{"compound": "Fe4AuC2P", "space_group": "I4/mcm, #140", "method": "DFT-PBE", "lattice constant a [Å]": 5.316, "lattice constant c [Å]": 12.18}
{"compound": "HMnO2", "space_group": "Cmcm", "method": "PET-OMat-S (machine-learned potential)", "lowest optical phonon at the zone centre (negative if imaginary) [cm⁻¹]": -1292}
{"compound": "DyPtBi", "space_group": "F-43m, #216", "system": "+1% isotropic strain within the (001) plane", "method": "PET-OMat-S (machine-learned potential)", "energy relative to the unstrained cell [meV/atom]": 2.241, "mean in-plane stress, positive in tension [GPa]": 1.412}
{"compound": "2H-WSe2", "space_group": "P63/mmc, #194", "system": "+2% [11-20] uniaxial strain", "method": "GFN1-xTB (tight binding)", "remark": "without LO-TO splitting", "top optical phonon [cm-1]": 307, "measured": "unstrained WSe2 (P63/mmc): highest zone-centre phonon = 310 cm⁻¹ (resonant Raman scattering)"}
{"compound": "ordered Hf0.2Ti0.8N", "space_group": "I4/m, #87", "system": "+2% [001] uniaxial strain", "method": "MACE-MPA-0 (machine-learned potential)", "energy relative to the unstrained cell [meV/atom]": 5.598, "uniaxial stress, positive in tension [GPa]": 8.553}
{"compound": "FeP", "space_group": "Pnma, #62", "system": "same cell size and shape as FeAs", "method": "DFT-PBEsol", "remark": "doubtful: the average over energy may be far from the value at the Fermi level itself, and can even change the other way", "density of states within about 0.4 eV of the Fermi level [states/eV per atom]": 0.580}
{"compound": "w-BN", "space_group": "P63mc, #186", "system": "at a pressure of 8 GPa", "method": "MS2", "calculated smallest direct gap [eV]": 9.161, "measured": "BN (hexagonal (h-BN), P63/mmc): smallest direct gap = 6.4 eV (film, 300 K, photocurrent spectroscopy)"}
{"compound": "M'-YTaO4", "space_group": "P2/c", "system": "-2.25% biaxial strain in the (001) plane, other dimensions held", "method": "DFT (LDA)", "calculated band gap [eV]": 3.99, "measured": "YTaO4 (P2/c): optical gap = 5.1 eV (at an unstated temperature, from absorption and luminescence, on a powder)"}
{"compound": "Ni3Sn2Bi2", "space_group": "Cm", "system": "+2% uniaxial strain along [100]", "method": "DFT-PBE", "volume [Å³/atom]": 20.6}
{"compound": "ordered PbSe0.5Te0.5", "space_group": "P4/mmm, #123", "system": "-0.75% [110] uniaxial strain", "method": "DFT-PBE", "lowest optical phonon at the zone centre (negative if imaginary) [cm⁻¹]": -46.50}
{"compound": "CaB6", "space_group": "Pm-3m, #221", "method": "DFT-r2SCAN", "shear modulus (Hill average) [GPa]": 92.22, "Young's modulus (Hill average) [GPa]": 230.6, "elastic constant C11 [GPa]": 449.8, "elastic constant C12 [GPa]": 6.20, "elastic constant C44 [GPa]": 46.42, "Poisson's ratio (Hill average)": 0.251, "measured": "Young's modulus = 452 GPa (CaB6 type)"}
{"compound": "Ti2CSi", "space_group": "Pmmn, #59", "method": "DFT-PBE", "energy of formation [eV/atom]": -0.58}
{"compound": "CaZnZr2O6", "space_group": "P4/mmm, #123", "method": "rigid-ion Morse (force field)", "remark": "without LO-TO splitting", "top optical phonon [cm-1]": 926}
{"compound": "CaMg2Bi2", "space_group": "P-3m1", "system": "-3% uniaxial strain along [11-20]", "method": "DFT-PBEsol", "mean transverse strain [%]": 0.844}
{"compound": "NiSnCl6", "space_group": "R3, #146", "method": "DFT (LDA)", "remark": "doubtful", "hole mass (harmonic mean over directions) [m_e]": 4.872}
{"compound": "Cd2InFeO5", "space_group": "P63/mmc, #194", "method": "PBE+U", "volume [Å³/atom]": 14.3}